DFT results

| Formula | Symmetry | System | measured | Theory | Remark | Result |
|---|---|---|---|---|---|---|
| Mn$_{3}$Sn | P6$_{3}$/mmc | - | ordered moment = 3 μB (for Mn, by neutron diffraction) | GGA-PBE | - | largest spin moment on one atom 1.670 μB |
| ZrPCl | P3m1 | O atom occupying a Cl lattice site (O$_{\mathrm{Cl}}$), +2.4% (0001) epitaxial strain, dopant fraction 1/9 | - | PBE+D3(BJ) | - | largest spin moment on one atom 0.089 μB |
| FeNi$_{3}$O$_{4}$ | Pm$\bar{3}$m | - | - | GGA-PBE | not the ground state | largest spin moment on one atom 3.817 μB; energy of mixing from FeO and NiO in the Fm-3m structure 5.662 meV/atom |
| calcite LuBO3 | - | substitutional zinc impurity at the boron site, 25% Zn | - | revPBE | - | largest spin moment on one atom 0.287 μB |
| NaBaBi | P31m | neutral interstitial Na (Na$_{\mathrm{i}}$), 27 atoms/cell | - | HSEsol | - | largest spin moment on one atom 0.013 μB |
| LiCoPO4 | I-4 | (100) surface, 11.9 Å film | - | WC | - | largest spin moment on one atom 2.594 μB |
| Mn$_{6}$AlGaC$_{2}$ | Fm$\bar{3}$m | - | - | GGA-PBE | - | largest spin moment on one atom 1.336 μB; energy of mixing from Mn3AlC and Mn3GaC in the Pm-3m structure 0.098 meV/atom |
| CdMnS$_{2}$ | R3m | (11$\bar{2}$0) face, 6.1 Å slab | - | GGA-PBE | not the ground state | largest spin moment on one atom 4.283 μB |
| GdScO$_{3}$ | Pnma | (001) face, 8.2 Å slab | - | r²SCAN | - | largest spin moment on one atom 6.872 μB |
| Sr$_{2}$NiWO$_{6}$ | I4/m | (100) face, 11.2 Å slab | - | r2SCAN+rVV10 | not the ground state | largest spin moment on one atom 1.614 μB |
| RbLiO | P63/mmc | Pb substituting for Li, 1 in 8 | - | SCAN | - | largest spin moment on one atom 0.426 μB |
| MoCoSi | F$\bar{4}$3m | - | - | GGA-PBE | - | largest spin moment on one atom 0.352 μB |
| Ni23B6 | Fm-3m | Pt substituting for Ni (next to 4 Ni), 1 in 23 | - | GGA-PBE | - | largest spin moment on one atom 0.453 μB |
| CrSnO$_{4}$ | Cmmm | - | - | HSEsol | - | largest spin moment on one atom 2.288 μB |
| Pb$_{6}$Zr$_{3}$Ti$_{3}$O$_{17}$Cl | Cm | - | - | GGA-PBEsol | doubtful | largest spin moment on one atom 0.058 μB |
| Li$_{2}$MnO$_{2}$F | Cc | (010) face, 13.1 Å slab | - | LDA+U | - | largest spin moment on one atom 3.735 μB |